Simulation summary

Crystal	Symmetry	Case	Functional	Remark	Result	measured
Pb2ZrNbO6	R3m	-	GGA-PBE	-	ρ 8.056 g cm⁻³; average nearest-neighbour interatomic distance 2.152 Å; lattice parameter along the a axis 5.845 Å; cell length c 14.52 Å; average distance from the Nb site to its 6 nearest neighbors 2.035 Å	-
MgNi$_4$S$_8$	R-3m	-	r²SCAN	doubtful: it includes the strain energy of another functional's geometry	formation energy -0.51 eV/atom	-
Ca$_4$PBiO	I4mm	-	r²SCAN	-	lowest optical phonon frequency at Γ (imaginary shown as negative) 82.35 1/cm	-
LiCo$_6$P$_4$	P-6m2	under biaxial strain of -3% in the (11-20) plane, other dimensions fixed	PET-OMAD-S (machine-learned potential)	-	strain energy per atom 31.73 meV/atom; average in-plane normal stress (+ tensile, − compressive) -16.89 GPa	-
NaOH	R3m	+1.5% shear strain between [0001] and [11-20]	mBJ	-	conduction-band effective mass 0.60 m_0	-
chalcopyrite copper gallium telluride	-	+1.6% biaxial strain parallel to (001)	PET-OMAD-S (machine-learned potential)	without LO-TO splitting	maximum zone-center phonon frequency (no LO-TO splitting) 199 1/cm	-
hafnium mononitride	P-6m2	-	BLYP	-	electronic density of states at the Fermi level N(E$_F$) 0.917 states/eV per atom; average Fermi velocity 3.084 10⁵ m/s	-
AlBN$_2$	Cm	+1% biaxial strain parallel to (001)	PW91	-	atomic volume 9.1 A^3/atom	-
CsInCl$_4$	P4$_2$/nmc	-2.25% biaxial strain parallel to (001)	GGA-PBEsol	-	atomic volume 36.3 A^3/atom	-
V$_2$CO	R-3m	-	GGA-PBEsol	-	lattice parameter along the a axis 2.925 Å; cell length c 14.59 Å; ρ 5.986 g cm⁻³; average nearest-neighbour interatomic distance 2.033 Å; shortest center-to-vertex distance in the V coordination polyhedron 1.980 Å; longest V–X distance (X = first-shell neighbor) 2.192 Å	-
chromium(III) oxide	R-3c	-2% biaxial strain parallel to (10-10)	r²SCAN	-	largest atomic spin magnetic moment 2.781 μB; strain energy per atom 9.832 meV/atom; average in-plane normal stress (+ tensile, − compressive) -7.865 GPa	unstrained Cr2O3 (corundum, R-3c): ordered moment 2.76 μB (for Cr)
K$_5$AuO$_2$I$_2$	Pbam	pressure: 4 GPa	GGA-PBEsol	-	lattice parameter along the a axis 6.830 Å; b-axis lattice constant 13.43 Å; cell length c 5.222 Å; ρ 4.705 g cm⁻³; average nearest-neighbour interatomic distance 2.555 Å; shortest center-to-vertex distance in the O coordination polyhedron 2.004 Å	K5AuO2I2 (Pbam): a = 7.204, b = 14.027, c = 5.511 Å (diffraction, on the paper's own axes)